Ni (nickel), (111) film, about 10 Å thick
functional: DFT (PBE)
magnetic moment: 0.66 μB per atom

rhombohedral PtTe [R3̄m], Te_{Pt}⁰ center, 28-atom cell
functional: DFT (PBEsol)
mean density of states in a window of roughly ±0.4 eV centred on EF: 0.466 states/eV per atom

Ruddlesden-Popper barium orthoplumbate(001) surface [I4/mmm], 19.9 Å film
functional: PBE+D3(BJ)
theoretical Eg: 1.37 eV
observed: bulk Ba2PbO4 (tetragonal, I4/mmm): band gap = 1.7 eV (powder)

hexagonal KNi₂In₉ [P6/mmm]
functional: DFT (LDA)
mean density of states in a window of roughly ±0.4 eV centred on EF: 0.326 states/eV per atom

CsAuBr₃ perovskite [I4/mmm]
functional: PBE+D3(BJ)
remark: doubtful: it includes the strain energy of another functional's geometry
formation energy from the elements: -1.07 eV/atom

trigonal TaW₂MoN₄ [P3̄m1], Bi_{Ta} center, 1 in 4
functional: rVV10
mean density of states in a window of roughly ±0.4 eV centred on EF: 0.441 states/eV per atom

monoclinic Na₃AsS₂Se₂ [P2₁]
functional: vdW-DF2
V/N: 25.9 Å³ per atom

Au3In [Pmmn], (100) surface, 9.4 Å film
functional: WC
remark: doubtful: it includes the strain energy of another functional's geometry
γ_surf: 0.84 J/m^2

trigonal TaSiC₂ [P3m1], In_{Si} center (site 2 of 3), 1 in 12
functional: BLYP
remark: doubtful: it includes the strain energy of another functional's geometry
substitutional energy: 2.50 eV

zinc-blende tin carbide(110) surface, 9.0 Å film, hydrogen-capped
functional: MS2
EA: 2.81 eV

Ti [Fm-3m], (110) surface, 8.6 Å film
functional: DFT (PBE)
mean density of states in a window of roughly ±0.2 eV centred on EF: 1.478 states/eV per atom

trigonal InGaSb₂(112̄0) surface [P3m1], 6.7 Å film
functional: HSE03
IP: 5.18 eV

tetragonal Bi₂O₂Se (bismuth oxyselenide) [I4/mmm], P_{O} center, 1 in 10
functional: DFT (LDA)
remark: doubtful
total spin magnetic moment of the cell: 0.001 Bohr magnetons
largest local spin magnetic moment μ_spin: 0.000 Bohr magnetons

CsCl-type SiCo(110) surface [Pm3̄m], 5.9 Å film
functional: DFT (PBEsol)
mean density of states in a window of roughly ±0.2 eV centred on EF: 0.662 states/eV per atom
largest local spin magnetic moment μ_spin: 0.222 Bohr magnetons

Ga3P2As [P3m1]
functional: DFT (PBEsol)
remark: doubtful: it includes the strain energy of another functional's geometry
formation energy from the elements: -0.35 eV/atom

tetragonal Cd₅Se₂Te₃ [I4̄m2], Sb_{Cd} center (next to 4 Te), 20% Sb
functional: DFT (r2SCAN)
theoretical widest band gap in the vicinity of the Fermi level: 0.648 eV
theoretical ε(lowest unoccupied) − ε(highest occupied): 0.000 eV
observed: undoped CdSe0.4Te0.6 (alloy): band gap = 1.32 eV (minimum of gap versus composition)